Computed values

1. BaAu2In (R-3m): DFT (LDA) calculated energy gap 0.00 eV
2. tetragonal Pd₅In (P4/mmm), same cell size and shape as Au₅In: hybrid DFT (HSE06) calculated energy gap 0.00 eV
3. tetragonal Ga₂AsSb (P4̄m2), +2.25% biaxial strain in (001), no Poisson relaxation: SCAN calculated energy gap 0.00 eV; vs observed: unstrained GaAs0.5Sb0.5 (alloy, F-43m): band gap = 0.81 eV
4. 1T-ZrTe₂, uniaxially strained by +4.5% along [11̄00], zero transverse strain: LDA (VWN) calculated energy gap 0.00 eV
5. TlGeSbBr6 (P312): WC calculated energy gap 1.75 eV
6. orthorhombic Sn₃Si₂ (Imm2): HISS (remark: doubtful) calculated energy gap 0.40 eV
7. tetragonal Li₂CdSnS₄ (I4̄2m), +1.5% (001) biaxial strain: r²SCAN+D3(BJ) calculated energy gap 2.31 eV; vs observed: unstrained Li2CdSnS4 (Pmn21): band gap = 3.26 eV (powder, diffuse reflectance)
8. triclinic GePb₂SiC₃Sn (P1): hybrid DFT (HSE06) calculated energy gap 0.41 eV
9. monoclinic Ba₂Y₂Ag₂S₂TeSe₃ (Cm): RS-DDH calculated energy gap 1.79 eV
10. tetragonal CdGeP₂ (P4̄m2), same cell size and shape as ZnGeP₂: hybrid DFT (HSE06) calculated energy gap 0.68 eV; vs observed: unstrained CdGeP2 (chalcopyrite, I-42d): band gap = 1.8 eV (298 K)
11. monoclinic BiSbV₂O₈ (P2), +4.5% (100) biaxial strain: hybrid DFT (HSE06) calculated energy gap 3.63 eV
12. ZnHgSeTe (P3m1), -3% biaxial strain in the (001) plane: B1WC calculated energy gap 0.42 eV
13. hexagonal Ca₃Mg₃Ga₂ (P6̄2m): hybrid DFT (HSE06) calculated energy gap 0.00 eV
14. tetragonal CsCaP (P4/nmm), -0.5% (001) biaxial strain: r²SCAN+D4 calculated energy gap 1.92 eV
15. monoclinic IrAgCu₃ (Cm), +3.6% (001) biaxial strain: HSE12s calculated energy gap 0.00 eV
16. cubic Rb₄H₃Cl (Pm3̄m): evGW0@r²SCAN calculated energy gap 5.80 eV